When trigonal In4NAs3 [P3m1, trigonal] (at p = 1.5 GPa) is calculated with GFN1-xTB (tight binding) (remark: without LO-TO splitting), the highest Γ-point phonon frequency is 434 cm^-1.

When hexagonal Ti6NbAlC4 [P-6m2, hexagonal] is calculated with PET-MAD-S 1.6 (machine-learned potential) (remark: without LO-TO splitting), the highest Γ-point phonon frequency is 632 cm^-1.

In the lab, Cu2ZnSnSe4 (I-4) at ambient pressure shows a highest zone-centre phonon of 236 cm⁻¹ (powder, Raman). When kesterite Cu2ZnSnSe4 [I-4] (at 6 GPa) is calculated with DFT (PBEsol) (remark: without LO-TO splitting), the highest Γ-point phonon frequency is 251 cm^-1.

When trigonal Sc2NiGa3 [P3m1, trigonal] is calculated with DFT (PBEsol) (remark: without LO-TO splitting), the highest Γ-point phonon frequency is 257 cm^-1.

When orthorhombic Cu5Ag3 [Amm2, orthorhombic] is calculated with MACE-MPA-0 (machine-learned potential) (remark: without LO-TO splitting), the highest Γ-point phonon frequency is 205 cm^-1.

When cubic TaNi2Al [Fm-3m, cubic] is calculated with EAM (force field) (remark: without LO-TO splitting), the highest Γ-point phonon frequency is 274 cm^-1.

When vacancy-ordered double perovskite Cs2HfBr6 is calculated with PBEsol+D3(BJ)-ATM (remark: without LO-TO splitting), the highest Γ-point phonon frequency is 205 cm^-1.

When tetragonal NbIr2Cu [P4/mmm, tetragonal] is calculated with hybrid DFT (HSE06) (remark: without LO-TO splitting), the highest Γ-point phonon frequency is 212 cm^-1.

We ran SOGGA on rhombohedral FrBiBr6 [R-3, rhombohedral] (remark: without LO-TO splitting) and found that its highest Γ-point phonon frequency is 155 cm^-1.

When cubic Sc2AlIn [Fm-3m, cubic] (at the lattice parameters of Sc2ZnIn) is calculated with DFT (PBEsol) (remark: without LO-TO splitting), the highest Γ-point phonon frequency is 262 cm^-1.

When rhombohedral InGaN2 [R3m, rhombohedral] is calculated with PET-OMat-S (machine-learned potential) (remark: without LO-TO splitting), the highest Γ-point phonon frequency is 652 cm^-1.

When rhombohedral AsAt3 [R-3, rhombohedral] (at p = 6 GPa) is calculated with rVV10 (remark: without LO-TO splitting), the highest Γ-point phonon frequency is 182 cm^-1.

When rhombohedral Cs4BeAs2 [R-3m, rhombohedral] is calculated with DFT (PBEsol) (remark: without LO-TO splitting), the highest Γ-point phonon frequency is 768 cm^-1.

Experimentally, ThO2 (Fm-3m) has a highest zone-centre phonon of 466 cm⁻¹ (by Raman spectroscopy, on a single crystal). We ran DFT (r2SCAN) on ThO2 [Fm-3m] (at 3 GPa) (remark: without LO-TO splitting) and found that its highest Γ-point phonon frequency is 461 cm^-1.

We ran DFT (r2SCAN) on tetragonal CaBeZn2O4 [I-42m, tetragonal] (remark: doubtful: it relaxed to a cell whose proportions differ from the given one's by over 8%; without LO-TO splitting) and found that its highest Γ-point phonon frequency is 695 cm^-1.

We ran HISS on trigonal BeZn2S3 [P3m1, trigonal] (at p = 1 GPa) (remark: without LO-TO splitting) and found that its highest Γ-point phonon frequency is 616 cm^-1.